Calculated properties

1. LiMoPO (space group Pmma, orthorhombic), biaxially strained by +2.4% in the (100) plane: OFR2 volume 14.6 Å³/atom
2. C4H8N10O8 (space group P-1), -1.5% biaxial strain in the (001) plane: r2SCAN (remark: doubtful) hole mass (harmonic mean over directions) 7.398 m_e
3. HfZrMo2Si2 (space group Pmn21): PET-MAD-S 1.6 (machine-learned potential) volume 16.7 Å³/atom
4. Ag2PdO2 (space group Immm, orthorhombic), biaxially strained by +2% in the (010) plane: LDA energy relative to the unstrained cell 5.812 meV/atom, mean in-plane stress, positive in tension 3.452 GPa
5. Hf2NbMn3 (space group R-3m, rhombohedral): r2SCAN density 10.51 g/cm³, mean distance to the nearest neighbour 2.664 Å, lattice constant a 5.277 Å, lattice constant c 12.09 Å, mean distance from the Nb site to its 6 nearest neighbours 2.525 Å
6. Al7Sb5As2 (space group R3m, rhombohedral): r2SCAN volume 27.6 Å³/atom
7. RuCo3Ag (space group R3m, rhombohedral), 8 GPa: PBEsol net moment 0.91 μB/atom
8. RuCuP (space group F-43m, cubic): PET-OMat-S (machine-learned potential) lowest optical phonon at the zone centre (negative if imaginary) 212.7 cm⁻¹
9. monoclinic Cu2SiS3 (space group Cc): PET-OMat-S+D3(BJ) (machine-learned potential) volume 17.1 Å³/atom
10. NiAgPd2Al2 (space group P3m1): PBEsol density 8.612 g/cm³, mean distance to the nearest neighbour 2.535 Å, lattice constant a 4.220 Å, lattice constant c 5.419 Å, mean distance from the Al site to its 14 nearest neighbours 2.811 Å
11. Sr2Si3 (space group Cmcm, orthorhombic), biaxially strained by +1.2% in the (001) plane: PET-OMat-S (machine-learned potential) volume 25.1 Å³/atom
12. C9H11NO3 (space group P1, triclinic): rVV10 lattice constant a 4.741 Å, lattice constant b 6.474 Å, lattice constant c 7.335 Å, density 1.398 g/cm³, mean distance to the nearest neighbour 1.135 Å, shortest distance from N to its first shell of neighbours 1.029 Å; vs measured: a = 4.801, b = 6.552, c = 7.505 Å (single crystal, 173 K, single-crystal X-ray diffraction, on the paper's own axes)